When Ba$_2$NF (space group No. 141) is calculated with r2SCAN, the electronic permittivity by r2SCAN is 6.26.

We ran r2SCAN on TeO2 (space group Fdd2) and found that its electronic permittivity by r2SCAN is 4.53. Measurements on TeO2 (alpha, tetragonal paratellurite, P41212) find an electronic permittivity of 5.38 (single crystal, along c, 300 K, FT-IR reflectance).

When RhLiCs$_2$Br$_6$ (space group No. 164) is calculated with r2SCAN, the electronic permittivity by r2SCAN is 3.65.

We ran r2SCAN on wurtzite ZnO and found that its electronic permittivity by r2SCAN is 4.35. In experiments on it, the electronic permittivity is 3.7 (optical frequencies).

We ran r2SCAN on La2NBr3 (space group Ibam) and found that its electronic permittivity by r2SCAN is 4.52.

We ran r2SCAN on Li$_2$Cs$_3$GeAs$_3$ (space group No. 189) and found that its electronic permittivity by r2SCAN is 6.10.

When cubic WCaBa$_2$O$_6$ is calculated with r2SCAN, the electronic permittivity by r2SCAN is 4.18.

We ran r2SCAN on GeMoN$_2$S (space group No. 156) and found that its electronic permittivity by r2SCAN is 9.00.

When TiO$_2$ (space group No. 62) is calculated with r2SCAN, the electronic permittivity by r2SCAN is 6.68. When TiO2 (rutile, P42/mnm) is measured, the electronic permittivity is 7.

We ran r2SCAN on SnPb$_2$Br$_6$ (space group No. 12) and found that its electronic permittivity by r2SCAN is 5.48.

When Mg$_5$Li$_2$Ge$_2$Te$_8$ (space group No. 164) is calculated with r2SCAN, the electronic permittivity by r2SCAN is 10.59.

We ran r2SCAN on Ga$_2$Sr$_3$Se$_6$ (space group No. 15) and found that its electronic permittivity by r2SCAN is 5.53.

We ran r2SCAN on CuAg$_4$I$_4$Br (space group No. 82) and found that its electronic permittivity by r2SCAN is 4.86.

When ZnSe$_2$C$_2$N$_2$ (space group No. 19) is calculated with r2SCAN, the electronic permittivity by r2SCAN is 3.06.

When Al$_4$As$_2$O$_9$ (space group No. 55) is calculated with r2SCAN, the electronic permittivity by r2SCAN is 3.36.

We ran r2SCAN on Mg$_3$P$_2$ (space group No. 164) and found that its electronic permittivity by r2SCAN is 7.83.

When Ra2LuSbO6 (space group Fm-3m) is calculated with r2SCAN, the electronic permittivity by r2SCAN is 4.09.

When AgC$_2$O$_2$ (space group No. 12) is calculated with r2SCAN, the electronic permittivity by r2SCAN is 4.01.

We ran r2SCAN on MgGa2Ge2O8 (space group P21/c) and found that its electronic permittivity by r2SCAN is 3.04.

When layered LCO (space group R3̄m) is calculated with r2SCAN, the electronic permittivity by r2SCAN is 6.00.

We ran r2SCAN on RhGaO$_3$ (space group No. 194) and found that its electronic permittivity by r2SCAN is 6.35.

We ran r2SCAN on BaTl$_2$Se$_2$ (space group No. 166) and found that its electronic permittivity by r2SCAN is 7.62.

We ran r2SCAN on CsBr$_3$ (space group No. 166) and found that its electronic permittivity by r2SCAN is 3.52.

We ran r2SCAN on MgCoRhO4 (space group Imma) and found that its electronic permittivity by r2SCAN is 6.14.